Within MACE-MPA-0 (machine-learned potential), Co4Mn3WP4 (Pm) is found to have a bulk modulus B of 142 GPa.
SnGeSi6O16 (Fmmm) was studied in rigid-ion Morse (force field), where its bulk modulus B equals 293 GPa.
Within PET-OMat-S (machine-learned potential), GaScAl2N4 (Pm) is found to have a bulk modulus B of 167 GPa.
Within SevenNet-l3i5 (machine-learned potential), NiIr3 (Pm-3m) is found to have a bulk modulus B of 323 GPa.
Within SevenNet-l3i5 (machine-learned potential), zinc-blende HgSe (F-43m) is found to have a bulk modulus B of 43 GPa. In experiments on it, the bulk modulus is 50 GPa.
Within PET-OMat-S+D3(BJ) (machine-learned potential), InSbSTe2 (R3m) is found to have a bulk modulus B of 39 GPa.
RuOs3GeSn3 (P1) was studied in MACE-MPA-0 (machine-learned potential), where its bulk modulus B equals 167 GPa.
Within PET-MAD-S 1.6 (machine-learned potential), In10SbP3As6 (P1) is found to have a bulk modulus B of 57 GPa.
Within MACE-MPA-0 (machine-learned potential), Cd2TiSnO6 (R3) is found to have a bulk modulus B of 135 GPa.
Within DFT-PBEsol, Ga4SbAs3 (P-43m) is found to have a bulk modulus B of 63 GPa.
Within DFT-PBEsol, CoAgAl2 (P4/mmm) is found to have a bulk modulus B of 137 GPa.
Within DFT-PBEsol, Sn2MoWO10 (Pm) is found to have a bulk modulus B of 21 GPa.
Within MACE-MPA-0 (machine-learned potential), CdMgZn2O4 (Amm2) is found to have a bulk modulus B of 96 GPa.
Within DFT-PBEsol, BVS4 (I-4) is found to have a bulk modulus B of 24 GPa.
VPtNi (Imm2) was studied in DFT-PBE, where its bulk modulus B equals 231 GPa.
FeCoPtPdNi8 (Pm) was studied in EAM (force field), where its bulk modulus B equals 179 GPa.